Task: estimate the HSE06 hybrid DFT result for Cu3Te4Cl3 in C2221.
Answer: calculated band gap 1.59 eV

Task: estimate the HSE06 hybrid DFT result for lithium niobium nitride (LiNbN2) in I41/amd.
Answer: calculated band gap 0.33 eV

Q: What does r²SCAN+rVV10 give for lead chromium sulfide (PbCr2S4) in P2/m?
A: The calculated band gap is 0.27 eV.

Task: estimate the r²SCAN+D3 result for BiSbTeSe2 in R3m.
Answer: calculated band gap 0.60 eV
In the lab, BiSbTeSe2 (tetradymite solid solution, R-3m) shows a band gap of 0.3 eV (77 K, scanning tunneling spectroscopy).

Task: estimate the r²SCAN+U+rVV10 result for rubidium lithium molybdenum chloride (Rb2LiMoCl6) in R-3m.
Answer: calculated band gap 3.66 eV

Q: What does HSE06+D3 give for sodium bismuth oxide (NaBiO2) in Cc?
A: The calculated band gap is 2.23 eV.

Q: What does r2SCAN meta-GGA give for MgZnSe2 in Pmc21?
A: The calculated band gap is 2.50 eV.

Q: What does r²SCANh give for ilmenite-type MgSnO3 in R-3?
A: The calculated band gap is 4.49 eV.
Experiment gives MgSnO3 (phase not stated) an optical gap of 3.38 eV (film, direct allowed, spray-deposited from 1:1 Mg:Sn solution, annealed at 500 C, Tauc plot).

Task: estimate the HSE06 hybrid DFT result for Rb2AlHF4 in P4/mmm.
Answer: calculated band gap 6.57 eV

Q: What does evGW0 give for rubidium palladium hydride (Rb2PdH2) in I4/mmm?
A: The calculated band gap is 2.47 eV.

Q: What does DD-r²SCANH with spin-orbit coupling give for RbBF4 in I41/amd?
A: The calculated band gap is 14.69 eV.

Task: estimate the HSE06 hybrid DFT result for lithium zinc germanide (Li2ZnGe) in F-43m.
Answer: calculated band gap 0.36 eV

Q: What does HSE06 hybrid DFT give for β-CdC2O4?
A: The calculated band gap is 5.13 eV.

Task: estimate the HSE06 hybrid DFT result for magnesium beryllium oxide (MgBe2O3) in Pca21.
Answer: calculated band gap 6.61 eV

Task: estimate the r²SCAN+U result for Cs2FeTiO4 in I-4.
Answer: calculated band gap 2.39 eV

Q: What does HSE06 hybrid DFT give for PdICl in Pc?
A: The calculated band gap is 1.41 eV.

Q: What does r2SCAN meta-GGA give for intermetallic ScHf2V3Al3 in R-3m?
A: The calculated band gap is 0.00 eV.

Task: estimate the HSE06 hybrid DFT result for Pb2Cl3F in Fdd2.
Answer: calculated band gap 4.42 eV

Q: What does HSE06 hybrid DFT give for Pb2CdO2Br2 in Cmc21?
A: The calculated band gap is 3.50 eV.

Task: estimate the r2SCAN meta-GGA result for intermetallic SrPd2Hg in Fm-3m.
Answer: calculated band gap 0.00 eV

Task: estimate the r²SCAN+U result for cesium sodium manganese bromide (Cs2NaMnBr6) in I4/mmm.
Answer: calculated band gap 0.00 eV

Q: What does r2SCAN meta-GGA give for lithium palladium oxide (Li4Pd3O8) in R-3m?
A: The calculated band gap is 0.65 eV.

Q: What does r2SCAN meta-GGA give for manganese titanium tantalum oxide (Mn2TiTaO6) in R3?
A: The calculated band gap is 0.46 eV.

Q: What does HSE06 hybrid DFT give for hafnium iridium antimonide (HfIrSb) in P-62m?
A: The calculated band gap is 0.00 eV.